* MoSi$_4$C$_5$ [P3m1, No. 156], Sb$_{\mathrm{Si}}$ defect (site 4 of 4), 1 in 16: GFN1-xTB (tight binding) density of states within about 0.4 eV of the Fermi level 0.297 states/eV per atom
* HfTiGe$_2$Si$_2$ [C2, No. 5], (100) surface, 8.8 Å film: GGA-PBE surface energy 1.47 J/m2
* MgBe$_2$As$_2$ [P$\bar{3}$m1, No. 164], (11$\bar{2}$0) surface, 11.3 Å film: r²SCAN electron affinity 3.58 eV
* Mg$_2$AsCl [R3m, No. 160], (11$\bar{2}$0) surface, 4.4 Å film: LAK electron affinity 3.54 eV
* AlBN$_2$ [P3m1, No. 156], Pb$_{\mathrm{Al}}$ defect, 1 in 9: GGA-PBE substitution energy 8.83 eV
* AuSe, slab model of the (010) surface, about 8 Å thick, with Ag for the outermost Au: GGA-PBEsol ionization energy 4.54 eV
* GaAl$_2$N$_3$ [P3m1, No. 156], (11$\bar{2}$0) surface, 7.8 Å film: PBE+D3 (remark: doubtful: it includes the strain energy of another functional's geometry) surface energy 2.41 J/m2
* NaCl-type MgSe, (110) surface, 11.7 Å film: LAK (remark: doubtful: it includes the strain energy of another functional's geometry) surface energy 0.73 J/m2
* Sr2GaTaO6 [I4/m]: PBE0@PBE calculated band gap 6.71 eV
* CuAu-type InGaP$_2$, neutral F$_{\mathrm{i}}$ defect, 32-atom cell, from the pure elements: DFT-LDA (remark: doubtful: it includes the strain energy of another functional's geometry) defect formation energy -1.52 eV
* NaLiSe [F$\bar{4}$3m, No. 216], (110) surface, 13.8 Å film: GGA-PBE (remark: doubtful: the cells may differ in a second way, such as a distortion that only some of them made, so their differences needn't come from the stated change) electron affinity 2.13 eV
* orthorhombic LaInO$_3$: MACE-MPA-0+D3(BJ) (machine-learned potential) volume 14.1 Å³/atom; vs expt.: volume 13.97 Å³/atom (295 K, diffraction)
* fluorite-type SrF$_2$, (111) surface, 10.0 Å film: HSE06@PBE calculated smallest direct gap 8.489 eV
* α-quartz GeO$_2$: PBE+U calculated band gap 2.93 eV; vs expt.: band gap 6.6 eV (hexagonal, quartz type)
* HfTiN$_2$ [Pmmn, No. 59]: SevenNet-l3i5 (machine-learned potential) energy of formation -1.76 eV/atom
* Sc$_2$GaN$_3$ [Cmc2$_1$, No. 36], (100) surface, 5.4 Å film: GGA-PBEsol electron affinity 2.14 eV